{"compound": "theta-aluminum oxide", "system": "V_O⁰ center (site 2 of 3), 30-atom cell", "method": "PBEsol+D3(BJ)", "calculated widest band gap in the vicinity of the Fermi level [eV]": 3.425, "calculated ε(lowest unoccupied) − ε(highest occupied) [eV]": 3.425, "expt.": "undoped Al2O3 (θ, C2/m): band gap = 7.4 eV"}
{"compound": "Mo1 Re2 Se4", "space_group": "P1", "system": "Ru_Re center (site 2 of 4), 1 in 8", "method": "hybrid DFT (HSE06)", "remark": "doubtful", "calculated widest band gap in the vicinity of the Fermi level [eV]": 0.743}
{"compound": "Hf1 S2 Se2 Zr1", "space_group": "P3m1", "system": "As_S center (next to 3 Hf), 1 in 8", "method": "hybrid DFT (HSE06)", "calculated widest band gap in the vicinity of the Fermi level [eV]": 0.580, "calculated ε(lowest unoccupied) − ε(highest occupied) [eV]": 0.000}
{"compound": "Mg1 O6 Zn5", "space_group": "P3m1", "system": "V_Zn⁰ center (site 5 of 5), 36-atom cell", "method": "HSE03", "remark": "doubtful: the moment doesn't fit the electron count, so bands are partly filled on this k-mesh", "calculated widest band gap in the vicinity of the Fermi level [eV]": 1.949, "calculated ε(lowest unoccupied) − ε(highest occupied) [eV]": 0.000, "total magnetic moment per cell [μ_B]": 1, "largest single-site spin moment (m_max) [μ_B]": 0.405}
{"compound": "zinc-blende magnesia", "system": "Li_Mg center, 1 in 16", "method": "SCAN", "calculated widest band gap in the vicinity of the Fermi level [eV]": 3.958, "calculated ε(lowest unoccupied) − ε(highest occupied) [eV]": 0.000, "expt.": "undoped MgO (Fm-3m): band gap = 7.8 eV"}
{"compound": "rock-salt lead(II) selenide", "system": "S_Se center, 1 in 16", "method": "r²SCAN+rVV10", "calculated widest band gap in the vicinity of the Fermi level [eV]": 0.527, "calculated ε(lowest unoccupied) − ε(highest occupied) [eV]": 0.527, "expt.": "undoped PbSe (Fm-3m): band gap = 0.27 eV (powder, diffuse reflectance)"}
{"compound": "Ga8 S3 Se3 Te2", "space_group": "P3m1", "system": "Ge_Ga center (site 2 of 8), 1 in 24", "method": "r²SCAN+D3(BJ)", "calculated widest band gap in the vicinity of the Fermi level [eV]": 0.252, "calculated ε(lowest unoccupied) − ε(highest occupied) [eV]": 0.000}
{"compound": "CuHgSBr", "space_group": "Pmma", "system": "Se substituting for Br (site 1 of 2), 25% Se", "method": "DFT (PBE)", "calculated widest band gap in the vicinity of the Fermi level [eV]": 0.257, "calculated ε(lowest unoccupied) − ε(highest occupied) [eV]": 0.000}
{"compound": "KNaSe", "space_group": "F-43m", "system": "P substituting for Se, 1 in 8", "method": "HSEsol", "calculated widest band gap in the vicinity of the Fermi level [eV]": 1.613, "calculated ε(lowest unoccupied) − ε(highest occupied) [eV]": 0.000, "total magnetic moment per cell [μ_B]": 1, "largest single-site spin moment (m_max) [μ_B]": 0.657}
{"compound": "monoclinic calcium acetylide-II", "method": "mBJ", "calculated widest band gap in the vicinity of the Fermi level [eV]": 2.921, "calculated ε(lowest unoccupied) − ε(highest occupied) [eV]": 2.921}
{"compound": "S1 Se1 Sn1", "space_group": "Imma", "system": "Se_S⁰ center, 24-atom cell", "method": "PBE+D3(BJ)", "calculated widest band gap in the vicinity of the Fermi level [eV]": 0.229, "calculated ε(lowest unoccupied) − ε(highest occupied) [eV]": 0.229, "expt.": "S1 Se1 Sn1 (alloy, P-3m1): band gap = 1.59 eV (nanostructure, diffuse reflectance)"}
{"compound": "gallium(III) phosphide", "space_group": "I-4m2", "system": "As_P center, under +2.4% of biaxial strain in the (001) plane, 1 in 16", "method": "HSE06@PBE", "calculated widest band gap in the vicinity of the Fermi level [eV]": 1.941, "calculated ε(lowest unoccupied) − ε(highest occupied) [eV]": 1.941, "expt.": "undoped GaP (phase not stated): band gap = 2.26 eV (indirect, approximate)"}
{"compound": "Al2 As3 B1", "space_group": "P3m1", "method": "hybrid DFT (HSE06)", "calculated widest band gap in the vicinity of the Fermi level [eV]": 1.072, "calculated ε(lowest unoccupied) − ε(highest occupied) [eV]": 1.072}
{"compound": "zinc-blende ZnS", "system": "V_S⁰ center, 32-atom cell", "method": "DFT (PBE)", "calculated widest band gap in the vicinity of the Fermi level [eV]": 2.329, "calculated ε(lowest unoccupied) − ε(highest occupied) [eV]": 2.329, "expt.": "undoped ZnS (β, F-43m): band gap = 3.6 eV (0 K)"}
{"compound": "alpha-lithium iodate", "method": "DFT (PBE)", "calculated widest band gap in the vicinity of the Fermi level [eV]": 3.633, "calculated ε(lowest unoccupied) − ε(highest occupied) [eV]": 3.633, "expt.": "band gap = 4.37 eV (room-temperature experimental gap)"}
{"compound": "O9 Sc4 Y2", "space_group": "R3", "method": "DFT (PBE)", "calculated widest band gap in the vicinity of the Fermi level [eV]": 3.654, "calculated ε(lowest unoccupied) − ε(highest occupied) [eV]": 3.654}
{"compound": "1T-hafnium diselenide", "system": "Br_Se center, 1 in 18", "method": "DFT-LDA", "calculated widest band gap in the vicinity of the Fermi level [eV]": 0.314, "calculated ε(lowest unoccupied) − ε(highest occupied) [eV]": 0.000, "expt.": "undoped HfSe2 (CdI2 type, P-3m1): band gap = 1.13 eV (indirect, optical absorption)"}
{"compound": "GaAl5N3P3", "space_group": "Cm", "method": "SCAN", "calculated widest band gap in the vicinity of the Fermi level [eV]": 0.511, "calculated ε(lowest unoccupied) − ε(highest occupied) [eV]": 0.511}
{"compound": "ordered Ga0.5Al0.5As", "space_group": "Pmn21", "system": "Ge_As center (next to 3 Al and 1 Ga), 1 in 16", "method": "r²SCAN+rVV10", "calculated widest band gap in the vicinity of the Fermi level [eV]": 1.519, "calculated ε(lowest unoccupied) − ε(highest occupied) [eV]": 0.000}
{"compound": "zirconium orthosilicate", "space_group": "F-43m", "system": "V_O⁰ center, 24-atom cell", "method": "HSE06@PBE", "calculated widest band gap in the vicinity of the Fermi level [eV]": 4.478, "calculated ε(lowest unoccupied) − ε(highest occupied) [eV]": 4.478, "expt.": "undoped ZrSiO4 (phase not stated): band gap = 6.5 eV"}
{"compound": "Mg2 O3 Zn1", "space_group": "P-3m1", "system": "Zn_Mg⁰ center, 24-atom cell", "method": "HSE06@PBE", "calculated widest band gap in the vicinity of the Fermi level [eV]": 4.582, "calculated ε(lowest unoccupied) − ε(highest occupied) [eV]": 4.582}
{"compound": "Bi3 Ge1 Sb1 Te7", "space_group": "P3m1", "system": "Te_Bi⁰ center (site 1 of 3), 36-atom cell", "method": "rev-vdW-DF2", "calculated widest band gap in the vicinity of the Fermi level [eV]": 0.281, "calculated ε(lowest unoccupied) − ε(highest occupied) [eV]": 0.000}
{"compound": "Mg1 Ni1 O2", "space_group": "R-3m", "system": "O_i⁰ center, 28-atom cell", "method": "PBE0", "calculated widest band gap in the vicinity of the Fermi level [eV]": 5.315, "calculated ε(lowest unoccupied) − ε(highest occupied) [eV]": 5.315, "total magnetic moment per cell [μ_B]": 14, "largest single-site spin moment (m_max) [μ_B]": 1.692}
{"compound": "PbCl2-type tin(II) chloride", "system": "Ga_Sn center, 1 in 8", "method": "HSE06@PBE", "calculated widest band gap in the vicinity of the Fermi level [eV]": 1.548, "calculated ε(lowest unoccupied) − ε(highest occupied) [eV]": 1.248, "total magnetic moment per cell [μ_B]": 1, "largest single-site spin moment (m_max) [μ_B]": 0.319, "expt.": "undoped SnCl2 (Pnma): band gap = 3.9 eV"}
{"compound": "Ge2 S3 Sn1", "space_group": "P3m1", "method": "DFT (PBEsol)", "calculated widest band gap in the vicinity of the Fermi level [eV]": 0.304, "calculated ε(lowest unoccupied) − ε(highest occupied) [eV]": 0.304}
{"compound": "WZ aluminum arsenide", "system": "Zn_Al center, 5.56% Zn", "method": "DFT (PBE)", "calculated widest band gap in the vicinity of the Fermi level [eV]": 1.692, "calculated ε(lowest unoccupied) − ε(highest occupied) [eV]": 0.000, "expt.": "undoped AlAs (F-43m): band gap = 2.16 eV"}
{"compound": "ordered In0.5Al0.5As", "space_group": "P1", "method": "hybrid DFT (HSE06)", "calculated widest band gap in the vicinity of the Fermi level [eV]": 1.442, "calculated ε(lowest unoccupied) − ε(highest occupied) [eV]": 1.442}
{"compound": "Sn5SiC6", "space_group": "P31m", "system": "P substituting for C (site 3 of 3), 1 in 18", "method": "DFT (PBEsol)", "calculated widest band gap in the vicinity of the Fermi level [eV]": 1.214, "calculated ε(lowest unoccupied) − ε(highest occupied) [eV]": 0.000}
{"compound": "C1 Mg2 S1 Sr1", "space_group": "P3m1", "system": "S_i⁰ center, 30-atom cell", "method": "HSE06@PBE", "calculated widest band gap in the vicinity of the Fermi level [eV]": 1.814, "calculated ε(lowest unoccupied) − ε(highest occupied) [eV]": 1.814}
{"compound": "As1 Ga6 P5", "space_group": "Cm", "system": "V_Ga⁰ center (site 6 of 6), 36-atom cell", "method": "HSE03", "remark": "doubtful: the step to a band edge, which was taken from another method's bands, may not hold here", "calculated widest band gap in the vicinity of the Fermi level [eV]": 0.365, "calculated ε(lowest unoccupied) − ε(highest occupied) [eV]": 0.000}
{"compound": "Ge3Si3N8", "space_group": "Pm", "system": "Ga substituting for Ge (site 3 of 3), 1 in 6", "method": "DFT (PBEsol)", "calculated widest band gap in the vicinity of the Fermi level [eV]": 3.239, "calculated ε(lowest unoccupied) − ε(highest occupied) [eV]": 0.000}
{"compound": "Cu1 K5 Sb2", "space_group": "R-3m", "system": "under +1.2% of biaxial strain in the (0001) plane (on the ordered crystal's own axes)", "method": "hybrid DFT (HSE06)", "calculated widest band gap in the vicinity of the Fermi level [eV]": 1.523, "calculated ε(lowest unoccupied) − ε(highest occupied) [eV]": 1.523}